First-principles data

Task: estimate the r²SCAN-L result for tetragonal In2AlSb3 (I4/mmm).
Answer: cell volume per atom 26.8 A^3/atom

Q: What does GFN1-xTB (tight binding) give for hexagonal ordered W0.5Mo0.5S2 (P-6m2) (remark: doubtful: it relaxed to a cell whose proportions differ from the given one's by over 8%)?
A: The cell volume per atom is 17.3 A^3/atom.

Task: estimate the PET-OMat-S (machine-learned potential) result for orthorhombic La3NdTe4Cl4 (Pmm2).
Answer: cell volume per atom 28.5 A^3/atom

Task: estimate the MACE-MPA-0+D3(BJ) (machine-learned potential) result for δ-Lu6UO12.
Answer: cell volume per atom 13.1 A^3/atom

Task: estimate the DFT-PBEsol result for tetragonal ordered Sc0.5Ga0.25Al0.25N (I-4) (+1.5% axial strain in the [110] direction).
Answer: cell volume per atom 12.5 A^3/atom

Task: estimate the DFT-PBEsol result for orthorhombic Cs3RbOI2 (Immm) (under biaxial strain of -1% in the (001) plane).
Answer: cell volume per atom 42.8 A^3/atom

Q: What does PET-OMAD-S (machine-learned potential) give for rhombohedral ordered Ge0.8Sn0.2S0.2Te0.8 (R-3m) (at 2 gigapascals)?
A: The cell volume per atom is 24.3 A^3/atom.

Task: estimate the DFT-r2SCAN result for NbNi5 (F-43m).
Answer: cell volume per atom 11.6 A^3/atom

Q: What does PET-MAD-S 1.6 (machine-learned potential) give for monoclinic NaTiSe4 (P2_1/c) (under biaxial strain of +3% in the (010) plane)?
A: The cell volume per atom is 25.5 A^3/atom.
Measurements on unstrained NaTiSe4 (P21/c) find a volume of 23.86 Å³/atom (diffraction).

Q: What does PET-OMat-S (machine-learned potential) give for orthorhombic PdSn3 (Pmmn) (remark: doubtful: it relaxed to a cell whose proportions differ from the given one's by over 8%)?
A: The cell volume per atom is 24.2 A^3/atom.
Experiment gives PdSn3 (Cmce) a volume of 22.60 Å³/atom (diffraction).

Task: estimate the SG4 result for rhombohedral V2InN (R3m).
Answer: cell volume per atom 12.7 A^3/atom

Task: estimate the DFT-r2SCAN result for monoclinic RuWO5 (C2/c).
Answer: cell volume per atom 12.3 A^3/atom

Task: estimate the DFT-r2SCAN result for Pd3Co2 (Cmmm) (spins parallel).
Answer: cell volume per atom 13.5 A^3/atom

Q: What does Stillinger-Weber (force field) give for trigonal ZnS (zinc sulphide) (P3m1) (under biaxial strain of -2% in the (10-10) plane)?
A: The cell volume per atom is 19.5 A^3/atom.
As measured, unstrained ZnS (P63mc) has a volume of 19.81 Å³/atom (diffraction).

Task: estimate the DFT-HSE06 result for cubic PdBr2 (palladium bromide) (Pa-3).
Answer: cell volume per atom 22.4 A^3/atom
As measured, PdBr2 (C2/c) has a volume of 27.39 Å³/atom (diffraction).

Q: What does MACE-MPA-0 (machine-learned potential) give for orthorhombic ordered AlP0.5As0.5 (Pmn2_1)?
A: The cell volume per atom is 22.1 A^3/atom.